First-principles data

Within r2SCAN meta-GGA, perovskite CdO3Sn is found to have a cell volume per atom of 12.1 A^3/atom.
As3O2PS4 (P-1, triclinic) was studied in r2SCAN+D4, where its cell volume per atom equals 23.1 A^3/atom.
FNaRaSe (R-3m, rhombohedral) was studied in HSE06 hybrid DFT, where its cell volume per atom equals 27.8 A^3/atom.
CoRh2Sn (I4/mmm, tetragonal) was studied in r2SCAN meta-GGA, where its cell volume per atom equals 14.7 A^3/atom.
Measurements on Hg2Na3 (P42/mnm) find a volume of 28.31 Å³/atom (diffraction). Hg2Na3 (P42/mnm, tetragonal) was studied in DFT (PBE), where its cell volume per atom equals 28.9 A^3/atom.
Within r2SCAN meta-GGA, CoCrRb2S4 (C2, monoclinic) is found to have a cell volume per atom of 26.7 A^3/atom.
As measured, B2O3 (P3121) has a volume of 9.05 Å³/atom (diffraction). B2O3 (C2) was studied in DFT (PBE), where its cell volume per atom equals 28.5 A^3/atom.
In experiments on Hg2P2Se6 (C2/c), the volume is 25.06 Å³/atom (diffraction). Within r2SCAN meta-GGA, Hg2P2Se6 (C2/c, monoclinic) is found to have a cell volume per atom of 27.0 A^3/atom.
CoLi2Mn3O8 (R-3m, rhombohedral) was studied in r2SCAN+U, where its cell volume per atom equals 9.9 A^3/atom.
CNbTi2 (P63/mmc, hexagonal) was studied in r2SCAN meta-GGA, where its cell volume per atom equals 14.4 A^3/atom.
CaB2C6 (Fmm2) was studied in r2SCAN meta-GGA, where its cell volume per atom equals 11.4 A^3/atom.
Al3Te5Tl (Cm, monoclinic) was studied in r2SCAN+rVV10, where its cell volume per atom equals 34.2 A^3/atom.
Within r2SCAN meta-GGA, Y3Cm2P4 (R-3m, rhombohedral) is found to have a cell volume per atom of 25.3 A^3/atom.
Within r2SCAN meta-GGA, AsO12Sb7 (R3m, rhombohedral) is found to have a cell volume per atom of 17.9 A^3/atom.
Within r2SCAN meta-GGA, AlPSi (P3m1, trigonal) is found to have a cell volume per atom of 20.5 A^3/atom.
Within r2SCAN meta-GGA, Ge5Li2Mg (I-42d, tetragonal) is found to have a cell volume per atom of 20.8 A^3/atom.
Li3Cr2O5 (C2) was studied in r2SCAN+U, where its cell volume per atom equals 8.5 A^3/atom.
CaF6Si (R-3, rhombohedral) was studied in PBE0, where its cell volume per atom equals 15.1 A^3/atom.
Within r2SCAN meta-GGA, O6Pu2V (P4/nmm, tetragonal) is found to have a cell volume per atom of 13.0 A^3/atom.
Within DFT (PBE), BrF5Pb3 (P21/m, monoclinic) is found to have a cell volume per atom of 20.1 A^3/atom.
Within r2SCAN meta-GGA, Ba2GeHg (Fm-3m, cubic) is found to have a cell volume per atom of 34.4 A^3/atom.
Within r2SCAN+U, Ca2MnO4 (I4/mmm, tetragonal) is found to have a cell volume per atom of 11.5 A^3/atom.
As measured, SrCaPb (Pnma) has a volume of 35.84 Å³/atom (diffraction). SrCaPb (P-62m) was studied in r2SCAN meta-GGA, where its cell volume per atom equals 35.9 A^3/atom.
In the lab, As2Cd2O7 (C2/m) shows a volume of 13.55 Å³/atom (293 K, diffraction). thortveitite-type As2Cd2O7 was studied in r2SCANh, where its cell volume per atom equals 13.7 A^3/atom.
GeIrZn (P4/nmm, tetragonal) was studied in r2SCAN meta-GGA, where its cell volume per atom equals 15.9 A^3/atom.
Cs2N2SZn3 (Cc, monoclinic) was studied in r2SCAN meta-GGA, where its cell volume per atom equals 25.0 A^3/atom.
Y3TlN (Pm-3m) was studied in DFT (PBE), where its cell volume per atom equals 22.4 A^3/atom.
CaFe2SiO6 (C2) was studied in r2SCAN meta-GGA, where its cell volume per atom equals 11.4 A^3/atom.
Within r2SCAN meta-GGA, CsF6HfRb (Cc, monoclinic) is found to have a cell volume per atom of 16.7 A^3/atom.
delafossite AgTaN2 (R-3m) was studied in HSEsol, where its cell volume per atom equals 13.1 A^3/atom.
Within r2SCAN+rVV10, Zn(OH)2·H2O (Fdd2, orthorhombic) is found to have a cell volume per atom of 8.8 A^3/atom.
BaBeSi2Te6 (P1, triclinic) was studied in r2SCAN meta-GGA, where its cell volume per atom equals 32.5 A^3/atom.